As₄CaMg₅ [#164], -4.5% biaxial strain in the (10-10) plane by MACE-MPA-0 (machine-learned potential) -> volume 21.7 Å³ per atom
RbLiWO4 [I-4], -2.4% uniaxial strain along [001] by DFT-HSE06 -> volume 19.0 Å³ per atom
In₂Si₂O₇ (indium disilicate) [#14] by r2SCAN+D3(BJ) -> volume 11.8 Å³ per atom; vs experimental value: In2Si2O7 (C2/m): volume = 11.89 Å³/atom (300 K, diffraction)
BaGaPdZn₂ [#44], at 2 GPa by MACE-MPA-0 (machine-learned potential) -> lowest optical phonon at the zone centre (negative if imaginary) 19.72 cm⁻¹
PtV₇ [#229] by MACE-MPA-0 (machine-learned potential) -> longitudinal speed of sound in a polycrystal 5.878 km/s, transverse speed of sound in a polycrystal 2.697 km/s, elastic Debye temperature 379.3 K
CGe₃Pb₂ [#8] by DFT-PBEsol -> lowest optical phonon at the zone centre (negative if imaginary) 38.11 cm⁻¹
HfIn₃Pt₃Zr₂ [#38] by DFT-PBEsol -> formation energy -0.81 eV per atom
SnGeSi2O8 [Cmmm] by sX-LDA -> calculated band gap 4.47 eV
Br₂Cl₄Cs₂Se [#139] by DFT-PBEsol -> calculated smallest direct gap 2.487 eV
Cl₂CoO₂Sr₂ [#139] by r2SCAN-L -> magnetic moment 0.36 μB per atom
CsS₂Sc [#166] by DFT-PBEsol -> hole mass (harmonic mean over directions) 0.481 m_e, shear modulus (Hill average) 31.39 GPa, Young's modulus (Hill average) 78.15 GPa, elastic constant C11 91.22 GPa, elastic constant C12 26.59 GPa
Al₂MoO₉Sr₃ [#164] by DFT-r2SCAN -> mean electronic relative permittivity 4.595, long-wavelength refractive index (mean over directions) 2.143
NiRh₂Ta [#123] by RPA@r2SCAN -> formation energy -0.51 eV per atom
MgGaAlSeS2Te [P1], -1.6% biaxial strain in the (001) plane by HSE12 -> calculated smallest direct gap 3.338 eV, energy relative to the unstrained cell 2.002 meV/atom, mean in-plane stress, positive in tension -0.800 GPa
CsPSSe2 [Immm], -1.6% uniaxial strain along [100] by PET-OMAD-S (machine-learned potential) -> energy relative to the unstrained cell 0.761 meV/atom, uniaxial stress, positive in tension -0.515 GPa
ordered LaAlSe₁.₅S₀.₅ [#6] by PET-OMat-S (machine-learned potential) -> shear modulus (Hill average) 34.38 GPa, Young's modulus (Hill average) 85.15 GPa, highest zone-centre vibration of the computed cell 329.5 cm⁻¹, Poisson's ratio (Hill average) 0.238, longitudinal speed of sound in a polycrystal 4.375 km/s, transverse speed of sound in a polycrystal 2.564 km/s
BiI₆Li₂Na [#146], -1.5% biaxial strain in the (0001) plane by DFT-r2SCAN -> lowest optical phonon at the zone centre (negative if imaginary) 37.53 cm⁻¹, mean electronic relative permittivity 4.627, long-wavelength refractive index (mean over directions) 2.151, birefringence (extraordinary less ordinary index) -0.031
NbFeNiSi2 [I-4m2] by DFT-HSE06 -> volume 12.6 Å³ per atom
Ag₃KSe₄Sn [#215] by DFT-HSE06 (remark: doubtful: it includes the strain energy of another functional's geometry) -> formation energy -0.44 eV per atom
thortveitite-type scandium pyrogermanate, +1.5% biaxial strain in the (100) plane by HSE06+BSE -> binding energy of the lowest direct exciton 0.935 eV, energy of the lowest bright exciton 5.373 eV, refractive index at 589 nm with excitons 1.955; vs experimental value: unstrained Sc2Ge2O7 (C2/m): refractive index = 1.847
AgAuCaGe₂ [#119] by SG4 -> density of states within about 0.2 eV of the Fermi level 0.290 states/eV per atom
ordered Mg₀.₂Cd₀.₈Se [#160], -2.4% biaxial strain in the (0001) plane by DFT-HSE06 -> calculated smallest direct gap 1.696 eV, energy relative to the unstrained cell 9.198 meV/atom, mean in-plane stress, positive in tension -2.186 GPa
CaSbSc [#139] by DFT-r2SCAN -> elastic constant C33 109.2 GPa, elastic constant C44 30.16 GPa, Poisson's ratio (Hill average) 0.247, longitudinal speed of sound in a polycrystal 4.788 km/s, transverse speed of sound in a polycrystal 2.774 km/s, elastic Debye temperature 302.9 K
ZnSiN₂ (zinc silicon nitride) [#160] by optB88-vdW -> hole mass (harmonic mean over directions) 0.587 m_e, shear modulus (Hill average) 86.55 GPa, Young's modulus (Hill average) 221.6 GPa, elastic constant C11 303.2 GPa, elastic constant C12 108.4 GPa
ordered Ga₀.₅Al₀.₅As₀.₅Sb₀.₅ [#26], -0.5% biaxial strain in the (100) plane by SCAN0 -> volume 25.2 Å³ per atom
LiBiS2 [R-3m] by DFT-HSE06 -> calculated smallest direct gap 2.030 eV
FeCo4Mn [P6/mmm], -2.4% uniaxial strain along [0001] by DFT-r2SCAN (remark: doubtful) -> magnetic moment 1.01 μB per atom
B₂Fe₂Ga [#10] by OFR2 -> volume 9.0 Å³ per atom
AgInSr [#44] by HSE12s -> calculated band gap 0.00 eV
MgHg2Se3 [Cmc21] by DFT-PBEsol -> shear modulus (Hill average) 13.74 GPa, Young's modulus (Hill average) 37.71 GPa, Poisson's ratio (Hill average) 0.372, longitudinal speed of sound in a polycrystal 3.205 km/s, transverse speed of sound in a polycrystal 1.446 km/s
PbBiO₂I (lead bismuth oxyiodide) [#107] by rMGGAC -> onset of strong absorption (10 per μm) 3.246 eV, reflectance at 589 nm 20.30 %, refractive index at 589 nm 2.640, extinction coefficient at 589 nm 0.000, refractive index at 193 nm 2.047, extinction coefficient at 193 nm 2.030
RuTaW₂ [#6] by PET-OMAD-S (machine-learned potential) -> shear modulus (Hill average) 100.4 GPa, Young's modulus (Hill average) 268.4 GPa, Poisson's ratio (Hill average) 0.337, longitudinal speed of sound in a polycrystal 4.853 km/s, transverse speed of sound in a polycrystal 2.409 km/s, elastic Debye temperature 322.2 K